Simulation summary

formula & symmetry & case & expt. & theory & remark & result \\
\hline
Rb₄H₄TeSSe₂ & Cm & cell parameters taken from Cs₄H₄TeSSe₂ & - & DFT (PBEsol) & without LO-TO splitting & highest zone-center phonon frequency 2525 cm-1 \\
monoclinic Gd$_3$Rb$_2$TlS$_6$ (gadolinium rubidium thallium sulfide) & C2/m, monoclinic & - & - & HSE06 hybrid DFT & - & mean electron effective mass 0.66 m_e \\
orthorhombic Hf-Au-Zn compound HfAuZn$_2$ & Immm, orthorhombic & - & - & r2SCAN meta-GGA & - & volume 16 Å³/atom \\
rhombohedral Ti-Ta-Re-Mo compound TiTaRe$_2$Mo$_4$ & R$\bar{3}$m, rhombohedral & - & - & r2SCAN meta-GGA & - & formation energy -0.2 eV/atom \\
tetragonal NaAlS$_2$ (sodium aluminum sulfide) & I$\bar{4}$2d, tetragonal & - & - & r2SCAN meta-GGA & - & static dielectric constant 7 \\
tetragonal Mg$_2$AgAlSe$_4$ (magnesium silver aluminum selenide) & I$\bar{4}$2m, tetragonal & - & - & HSE06 hybrid DFT & - & lowest optical phonon at the zone centre (negative if imaginary) 49.57 cm⁻¹ \\
Ba3HfZrTiO9 & P3m1 & +2% biaxial strain in the (0001) plane & - & PET-OMat-S+D3(BJ) (machine-learned potential) & without LO-TO splitting & highest zone-center phonon frequency 742 cm-1 \\
tetragonal TaVSi$_2$SbP & P4mm, tetragonal & - & - & LAK & - & density of states within about 0.4 eV of the Fermi level 0.250 states/eV per atom \\
CrSn4 & Im-3m & - & - & DFT (PBEsol) & - & lowest optical phonon at the zone centre (negative if imaginary) -26.36 cm⁻¹ \\
Heusler FeCo$_2$Ge & Fm$\bar{3}$m, cubic & - & saturation moment per atom = 1.425 μB (full-Heusler) & DFT-LDA & - & net magnetic moment 1.2 μB/atom \\
cubic Ca$_2$SiGeO$_6$ & Fm$\bar{3}$m, cubic & constrained to the Sr$_2$SiGeO$_6$ lattice & - & DFT (PBEsol) & - & computed smallest direct gap 1.333 eV \\
γ-Si3N4 & Fd-3m & +4.5% uniaxial strain along [111] & - & PET-OMat-S (machine-learned potential) & - & energy relative to the unstrained cell 35.61 meV/atom; uniaxial stress, positive in tension 29.16 GPa \\
CaTa2O6 & C2/m & - & - & DFT (PBEsol) & - & mean electron effective mass 1.19 m_e \\
tetragonal Ag-Au-In compound Ag$_5$AuIn$_2$ & I4/mmm, tetragonal & - & - & PET-OMAD-S (machine-learned potential) & - & lowest optical phonon at the zone centre (negative if imaginary) 52.92 cm⁻¹ \\
VNi & P21/m & +1.6% uniaxial strain along [010] & - & MEAM (force field) & - & lowest optical phonon at the zone centre (negative if imaginary) 153.4 cm⁻¹ \\
Pb3SnS4 & R-3m & at 6 GPa & - & PBEsol0+SOC & doubtful: the k-mesh, or the interpolation on it, may be too coarse & computed band gap 0.8 eV \\
orthorhombic ordered ScAl$_{0.5}$Ga$_{0.5}$ & Amm2, orthorhombic & - & - & PET-OMat-S (machine-learned potential) & - & volume 20 Å³/atom \\
orthorhombic RbMgAuS$_2$ (rubidium magnesium gold sulfide) & Cmme, orthorhombic & - & - & vdW-DF-C09 & - & computed smallest direct gap 2.154 eV \\
trigonal MoTaSnSe$_6$ (molybdenum tantalum tin selenide) & P3m1, trigonal & - & - & HSE06 hybrid DFT & doubtful: it includes the strain energy of another functional's geometry & formation energy -0.5 eV/atom \\
cubic Zr$_4$C$_3$O & Pm$\bar{3}$m, cubic & - & - & HSE06 hybrid DFT & - & computed band gap 0.0 eV \\
tetragonal Ca$_2$Ni$_3$P$_4$ (calcium nickel phosphide) & P$\bar{4}$m2, tetragonal & - & - & DFT (PBEsol) & - & formation energy -0.9 eV/atom \\
stannite-type Cu$_2$HgGeS$_4$ & - & -0.75% uniaxial deformation along [110] & - & MACE-MPA-0 (machine-learned potential) & - & energy relative to the unstrained cell 0.260 meV/atom; uniaxial stress, positive in tension -0.534 GPa \\
ZrAuAg & I4mm & - & - & AM05 & - & volume 18 Å³/atom \\
orthorhombic Hf$_3$BN$_2$ & Immm, orthorhombic & (001) in-plane biaxial strain of -2.25%, no out-of-plane cell relaxation & - & DFT (PBEsol) & - & lowest optical phonon at the zone centre (negative if imaginary) 138.5 cm⁻¹ \\